Computed values

| Formula | Space group | Case | Theory | Result | observed |
|---|---|---|---|---|---|
| intermetallic TaRhIr2 | P4/mmm, tetragonal | - | LDA (VWN) | density of states within about 0.2 eV of the Fermi energy 0.409 states/eV per atom; Fermi velocity averaged over the Fermi surface 5.984 10⁵ m/s | - |
| osbornite (NTi) | - | +1.5% (001) biaxial strain, out-of-plane dimension fixed | LDA | density of states within about 0.2 eV of the Fermi energy 0.409 states/eV per atom; Fermi velocity averaged over the Fermi surface 7.160 10⁵ m/s; direction-averaged Drude plasma frequency 7.794 eV; unscreened plasma energy in the basal plane 7.741 eV; c-axis Drude plasma frequency 7.900 eV; direction-averaged ρλ 6.010 10⁻¹⁶ Ω m² | unstrained NTi (Fm-3m): plasma energy = 7 eV |
| AlB4N4P | R3m, rhombohedral | under +3.6% shear between [11-20] and [1-100] | rVV10 | density of states within about 0.2 eV of the Fermi energy 0.027 states/eV per atom | - |
| tungsten hafnium sulfide (WHfS4) | P-6m2, hexagonal | lattice parameters set to WMoS4 values | rVV10 | density of states within about 0.2 eV of the Fermi energy 0.165 states/eV per atom | - |
| ordered WSi0.5Ge1.5 | C2, monoclinic | - | LDA | density of states within about 0.2 eV of the Fermi energy 0.427 states/eV per atom | - |
| intermetallic AlZrZnSn | Pmmm, orthorhombic | - | BLYP | density of states within about 0.2 eV of the Fermi energy 0.471 states/eV per atom; Fermi velocity averaged over the Fermi surface 5.899 10⁵ m/s | - |
| intermetallic Ca3In2Al | P4/mmm, tetragonal | - | rev-vdW-DF2 | density of states within about 0.2 eV of the Fermi energy 0.487 states/eV per atom | - |
| LaRuZnB2 | I-4m2 | - | HSE06 | density of states within about 0.2 eV of the Fermi energy 0.514 states/eV per atom; Hill shear modulus 69.84 GPa; Young's modulus (Voigt–Reuss–Hill average) 175.8 GPa; elastic constant C11 235.8 GPa; elastic constant C12 90.42 GPa; elastic constant C13 70.78 GPa | - |
| CuAl2-type FeGe2 | - | - | r²SCAN | density of states within about 0.2 eV of the Fermi energy 0.392 states/eV per atom; near-EF spin polarization -9.73 %; maximum local spin moment 2.009 Bohr magnetons | ordered moment = 1.2 μB (tetragonal Al2Cu type, for Fe) |
| ruthenium palladium oxide (RuPdO2) | R-3m, rhombohedral | - | vdW-DF3-opt1 | density of states within about 0.2 eV of the Fermi energy 0.758 states/eV per atom; Fermi velocity averaged over the Fermi surface 3.213 10⁵ m/s | - |
| Bi2Ga5PSb2 | R3m, rhombohedral | - | LDA | density of states within about 0.2 eV of the Fermi energy 0.074 states/eV per atom | - |
| ordered Mn2Ga0.5Al0.5 | Cmmm, orthorhombic | (001) biaxial strain, ε = -1.2% | vdW-DF-C09 | density of states within about 0.2 eV of the Fermi energy 0.985 states/eV per atom | - |
| Al6RuSi2 | P-62m, hexagonal | - | TM | density of states within about 0.2 eV of the Fermi energy 0.297 states/eV per atom | - |
| Mg3PtZn3Ge2 | P-62m | - | r²SCAN | density of states within about 0.2 eV of the Fermi energy 0.263 states/eV per atom | - |
| HfMoNiSi2 | I-4m2 | - | vdW-DF-C09 | density of states within about 0.2 eV of the Fermi energy 0.720 states/eV per atom | - |
| Ga3AlN3As | Pm | - | LDA | density of states within about 0.2 eV of the Fermi energy 0.063 states/eV per atom | - |
| B2 YZn | Pm-3m | at 0.5 GPa | PBEsol | density of states within about 0.2 eV of the Fermi energy 1.161 states/eV per atom; Fermi velocity averaged over the Fermi surface 2.844 10⁵ m/s; Hill shear modulus 34.82 GPa; Young's modulus (Voigt–Reuss–Hill average) 89.17 GPa; elastic constant C11 96.77 GPa; elastic constant C12 53.17 GPa | YZn (Pm-3m) at ambient pressure: C11 = 99.7 GPa (single crystal, single-crystal measurement), C12 = 46.5 GPa (single crystal, single-crystal measurement) |
| intermetallic BaRh2Sn | R-3m, rhombohedral | under uniaxial strain of +0.75% in the [0001] direction | r²SCAN | density of states within about 0.2 eV of the Fermi energy 0.677 states/eV per atom; Fermi velocity averaged over the Fermi surface 4.469 10⁵ m/s; E(ε) − E(0) 0.336 meV per atom; applied uniaxial stress (σ > 0 for tension) 0.620 GPa | - |
| intermetallic TaZn3 | Pm-3m, cubic | - | LDA | density of states within about 0.2 eV of the Fermi energy 0.301 states/eV per atom; Fermi velocity averaged over the Fermi surface 6.115 10⁵ m/s | - |
| KSnO3 | P4mm | - | optB86b-vdW | density of states within about 0.2 eV of the Fermi energy 1.308 states/eV per atom | - |
| intermetallic TaRu2Ti | Fm-3m, cubic | - | r²SCAN | density of states within about 0.2 eV of the Fermi energy 0.862 states/eV per atom; Fermi velocity averaged over the Fermi surface 3.358 10⁵ m/s; direction-averaged Drude plasma frequency 4.965 eV; direction-averaged ρλ 10.10 10⁻¹⁶ Ω m² | - |
| intermetallic ZrCr2 | Fd-3m, cubic | lattice parameters set to TaCr2 values | r²SCAN | density of states within about 0.2 eV of the Fermi energy 0.598 states/eV per atom; maximum local spin moment 0.000 Bohr magnetons | - |
| intermetallic ScCu4Cd | F-43m, cubic | lattice parameters set to ScCu4In values | HSE06 | density of states within about 0.2 eV of the Fermi energy 0.378 states/eV per atom | - |
| Cd3Se2Sn2Te3 | R3m, rhombohedral | lattice parameters set to Sn2Ge3Se2Te3 values | PBEsol | density of states within about 0.2 eV of the Fermi energy 0.184 states/eV per atom | - |